Calculated properties

formula	symmetry	case	functional	remark	result	measured
SrAuZnSi2	I-4m2	(100) surface, 6.4 Å film	DFT-HSE06	-	theoretical bandgap 0.0 eV	-
Cu3Nb2O8	P-1	Cl incorporated on the O sublattice (Cl_O) (site 3 of 4), Cl doping level: 6.25%	HISS	not the ground state; doubtful	theoretical largest energy gap near the Fermi level 0.801 eV	Cu3Nb2O8 (P-1): band gap 2.5 eV (film, 145 nm, 295 K, UV-vis absorption edge)
GdFe2B2(101) slab	I4/mmm	6.7 Å thick film	DFT-r2SCAN	-	DOS within ~0.2 eV of EF 0.396 states/eV per atom; near-EF spin polarization 24.88 %; highest spin moment of any atom 6.954 μ_B	-
Ag2TeS3(010) slab	Cc	5.7 Å thick film	DFT-HSE06	-	theoretical minimum direct energy gap 2.636 eV	-
Ag3Hg	Pm-3m	Ga incorporated on the Hg sublattice (Ga_Hg), on 1 of 8 sublattice sites	OFR2	-	DOS within ~0.4 eV of EF 0.277 states/eV per atom	-
Mg4Au2Zn	R-3m	neutral missing Au atom (v_Au), periodic cell with 28 atoms	DFT-PBEsol	-	DOS within ~0.4 eV of EF 0.336 states/eV per atom	-
HfN	P6_3/mmc	-	vdW-DF3-opt2	-	DOS within ~0.2 eV of EF 0.130 states/eV per atom	-
Hf3Zr4TiN8	R-3m	B incorporated on the N sublattice (B_N) (next to 3 Hf and 3 Zr), on 1 of 16 sublattice sites	r2SCAN+SOC	-	DOS within ~0.4 eV of EF 0.327 states/eV per atom	-
Ti2AgAu3Ga2	P4mm	-	TM	-	total magnetic moment per atom 0.2 Bohr magnetons per atom	-
AuCuSi(110) slab	F-43m	6.1 Å thick film	r2SCAN+rVV10+SOC	-	DOS within ~0.2 eV of EF 0.409 states/eV per atom	-
Ag2CO3	P21/m	Fe substituting for Ag, 1 in 12	optB88-vdW	doubtful: the moment doesn't fit the electron count, so bands are partly filled on this k-mesh	total spin magnetic moment of the cell 3.523 μ_B; highest spin moment of any atom 3.263 μ_B	-
MoIrCo2	P4/mmm	neutral Ir-on-Mo antisite, 32-atom cell, from the pure elements	DFT-r2SCAN	-	ΔEf 0.5 eV	-
RbMnCl3	P4/mbm	-	DFT-HSE06	not the ground state	total magnetic moment per atom 1.0 Bohr magnetons per atom	-
SrCoZnP	P4/nmm	neutral missing P atom (v_P), periodic cell with 32 atoms	DFT-PBEsol	-	DOS within ~0.4 eV of EF 0.600 states/eV per atom; highest spin moment of any atom 0.000 μ_B	-
In6AlP6As	P1	S substituting for P (site 4 of 6), 1 in 12	DFT (LDA)	doubtful: it includes the strain energy of another functional's geometry	ΔE_sub -0.1 eV	-
Sr6TeS4Se	C2/m	-	DFT-HSE06	-	alloy formation enthalpy from the C2/m parent compounds Sr6S5Se and Sr6Te5Se 27.72 meV/atom	-
CrB-type MoB	-	-	vdW-DF3-opt2	doubtful: it includes the strain energy of another functional's geometry	formation energy -0.5 eV per atom	MoB (phase not stated): formation enthalpy -21 kcal/mol (298 K)
Cd2HgSSe2	I-4m2	-	DFT-HSE06	-	formation energy -0.6 eV per atom	-
Ti6CuAl5	Cmmm	neutral Ti vacancy (next to 6 Al, 2 Cu and 4 Ti), 36-atom cell	DFT-r2SCAN	-	mean outward NN displacement Δr around the defect -0.022 angstrom; maximum host-atom displacement 0.070 angstrom	-
Co2ZrSi2	I4/mmm	Cd incorporated on the Co sublattice (Cd_Co), Cd doping level: 10%	OFR2	-	DOS within ~0.4 eV of EF 0.613 states/eV per atom	-
Mg8Au3Bi2	Cmmm	neutral missing Au atom (v_Au) (12-fold site), periodic cell with 26 atoms	DFT-r2SCAN	-	mean outward NN displacement Δr around the defect -0.016 angstrom; maximum host-atom displacement 0.125 angstrom	-
Mg3BeGe4P8	C2	-	evGW@r2SCAN	-	lowest photon energy hν with α ≥ 10 μm⁻¹ 2.996 eV; reflectance (589 nm) 26.99 %; RI at 589 nm 3.162; extinction coefficient κ (λ = 589 nm) 0.001; RI at 193 nm 2.200; extinction coefficient κ (λ = 193 nm) 2.649	-
Sr3LaMgIn3	R3m	-	r2SCAN+SOC	-	theoretical bandgap 0.0 eV	-
VNi2Al	Fm-3m	Hg incorporated on the Al sublattice (Hg_Al), on 1 of 8 sublattice sites	r2SCAN+SOC	-	DOS within ~0.4 eV of EF 0.905 states/eV per atom	-